Simulation summary

Task: estimate the r2SCAN+D3(BJ) result for Cu2Ga2Se3Te [R3m] (remark: doubtful: it includes the strain energy of another functional's geometry).
Answer: ΔH_f -0.2 eV atom⁻¹

Task: estimate the PBEsol result for WCo3PtPd3 [P-4m2].
Answer: mean atomic volume 13 Å3/atom

Q: What does rev-vdW-DF2 give for FeTe2 [P-3m1]?
A: The net magnetization is 0.3 μ_B/atom.

Task: estimate the HSE06@PBE result for MgSnO3 [R3c] (at 5 GPa).
Answer: calculated bandgap 4.3 eV
Experiment gives MgSnO3 (phase not stated) an optical gap of 3.38 eV (film, direct allowed, spray-deposited from 1:1 Mg:Sn solution, annealed at 500 C, Tauc plot).

Task: estimate the LDA result for NbHfCN [R3m] (at the lattice parameters of VHfCN).
Answer: density of states N(E) averaged over approximately E_F ± 0.2 eV 0.289 states/eV per atom and Fermi velocity averaged over the Fermi surface 7.554 10⁵ m/s

Q: What does r2SCAN+rVV10 give for NbWS2Te2 [P-6m2] ([11-20], [0001] shear strain component = +1.5%)?
A: The density of states N(E) averaged over approximately E_F ± 0.2 eV is 0.774 states/eV per atom, the elastic strain energy is 0.252 meV per atom and the shear stress component is 0.228 GPa.

Task: estimate the PBEsol result for MgNb2O6 [P42/mnm] (-1.5% biaxial strain in the (001) plane).
Answer: calculated bandgap 2.3 eV
In the lab, unstrained MgNb2O6 (Pbcn) shows an optical gap of 4.2 eV (single crystal, 15 K, optical absorption edge).

Task: estimate the r2SCAN result for NaLiHg [P-6m2].
Answer: density of states N(E) averaged over approximately E_F ± 0.2 eV 0.494 states/eV per atom and Fermi velocity averaged over the Fermi surface 7.319 10⁵ m/s

Q: What does GW (G0W0@PBE) give for Ge2SSe [Pmn21]?
A: The calculated minimum vertical band gap is 1.592 eV.
In experiments on Ge2SSe (alloy, Pnma), the smallest direct gap is 1.38 eV (polarised absorption and photoreflectance).

Task: estimate the PBE0@PBE result for Mg2SSe [P-4m2] (ε_[110] = -0.5%, uniaxial).
Answer: calculated minimum vertical band gap 4.483 eV

Q: What does PBE give for Ni5Zn2Al3 [P4/mmm] (+2% isotropic strain within the (100) plane)?
A: The calculated bandgap is 0.0 eV.

Task: estimate the PBE+D3(BJ) result for AsTaF8 [Cmmm] (0.5 GPa).
Answer: unit-cell parameter a 5.915 Å, cell parameter along the b axis 7.372 Å, lattice constant c 6.796 Å, ρ 4.571 g cm⁻³, avg. NN distance r_NN 1.905 Å and shortest bond length from Ta to its first coordination sphere 1.891 Å

Task: estimate the PBE result for TiReSe4 [P-6m2].
Answer: net magnetization 0.1 μ_B/atom

Task: estimate the HSE06@PBE result for Ca2ZrSnO6 [P4/mmm].
Answer: calculated minimum vertical band gap 4.675 eV

Q: What does PET-OMat-S (machine-learned potential) give for MgNi2O3 [P-3m1] (-3% biaxial strain in the (0001) plane, other dimensions held) (remark: without LO-TO splitting)?
A: The maximum zone-center phonon frequency (no LO-TO splitting) is 615 1/cm.

Task: estimate the LDA result for ZrSnO4 [C2] (remark: doubtful: it includes the strain energy of another functional's geometry).
Answer: ΔH_f -2.5 eV atom⁻¹